First-principles data

In the lab, Pt3In (Pm-3m) shows a volume of 15.86 Å³/atom (diffraction). L12 Pt3In (Pm-3m) was studied in PET-OMAD-S (machine-learned potential), where its cell volume per atom equals 15.9 A^3/atom.
Within DFT-PBEsol, Nowotny–Juza LiMgAs is found to have a cell volume per atom of 19.5 A^3/atom.
Measurements on unstrained PdCu (Pm-3m) find a volume of 13.34 Å³/atom (diffraction). Within DFT-PBEsol, beta-PdCu (-1.5% biaxial strain parallel to (110)) is found to have a cell volume per atom of 12.8 A^3/atom.
When BaS (Fm-3m) at ambient pressure is measured, the volume is 32.58 Å³/atom (diffraction). Within WC, rock-salt BaS (Fm-3m) (external pressure of 3 GPa) is found to have a cell volume per atom of 30.1 A^3/atom.
Measurements on unstrained BaMg2Sb2 (P-3m1) find a volume of 31.92 Å³/atom (diffraction). Within DFT-PBEsol, BaMg2Sb2 (P-3m1) (+0.8% biaxial strain parallel to (0001)) is found to have a cell volume per atom of 32.0 A^3/atom.
Experiment gives CdTe (F-43m) a volume of 34.01 Å³/atom (diffraction). zinc-blende CdTe was studied in SCAN, where its cell volume per atom equals 34.5 A^3/atom.
As measured, LaS (Fm-3m) at ambient pressure has a volume of 24.24 Å³/atom (diffraction). rock-salt LaS (external pressure of 1.5 GPa) was studied in PET-OMAD-S (machine-learned potential), where its cell volume per atom equals 24.3 A^3/atom.
When MgPd (Pm-3m) is measured, the volume is 15.19 Å³/atom (diffraction). Within DFT-PBEsol, CsCl-type MgPd (Pm-3m) is found to have a cell volume per atom of 15.5 A^3/atom.
InAlSb2 (P-4m2) (-2.25% biaxial strain parallel to (001)) was studied in DFT-PBEsol, where its cell volume per atom equals 31.1 A^3/atom.
Within Stillinger-Weber (force field), HgCdS2 (R3m) is found to have a cell volume per atom of 25.0 A^3/atom.
Within DFT-PBEsol, BaCd2Sb2 (P-3m1) is found to have a cell volume per atom of 31.5 A^3/atom.
In the lab, LiZn (Fd-3m) shows a volume of 15.14 Å³/atom (diffraction). NaTl-type LiZn (Fd-3m) was studied in PET-OMat-S (machine-learned potential), where its cell volume per atom equals 14.6 A^3/atom.
Within AM05, MgGeAs2 (P3m1) is found to have a cell volume per atom of 26.0 A^3/atom.
Measurements on unstrained Ti (P63/mmc) find a volume of 17.66 Å³/atom (diffraction). omega-Ti (-1% biaxial strain parallel to (0001)) was studied in PET-OMat-S (machine-learned potential), where its cell volume per atom equals 16.8 A^3/atom.
Experimentally, WC (P-6m2) has a volume of 10.38 Å³/atom (300 K, diffraction). delta-WC was studied in DFT-PBEsol, where its cell volume per atom equals 10.3 A^3/atom.
Ti2CGe MAX phase was studied in MACE-MPA-0 (machine-learned potential), where its cell volume per atom equals 13.4 A^3/atom.
L21 ScPd2In was studied in PET-OMAD-S (machine-learned potential), where its cell volume per atom equals 17.0 A^3/atom.
In experiments on Ni2Ga3 (P-3m1), the volume is 13.89 Å³/atom (diffraction). Within AM05, Ni2Ga3 (P-3m1) is found to have a cell volume per atom of 13.5 A^3/atom.
Within DFT-PBEsol, Nb2C (P-3m1) is found to have a cell volume per atom of 13.8 A^3/atom.
Mg3BiSb (C2/m) was studied in PET-OMAD-S (machine-learned potential), where its cell volume per atom equals 26.6 A^3/atom.
Experimentally, AlH3 (Pnnm) has a volume of 9.52 Å³/atom (293 K, diffraction). AlH3 (R-3c) was studied in DFT (LDA), where its cell volume per atom equals 7.8 A^3/atom.
Within revPBE, NaCl-type MgSe is found to have a cell volume per atom of 21.4 A^3/atom.
Within DFT-PBEsol, MgNiP (F-43m) is found to have a cell volume per atom of 14.2 A^3/atom.
Within EAM (force field), TaMo (Cmmm) is found to have a cell volume per atom of 16.6 A^3/atom.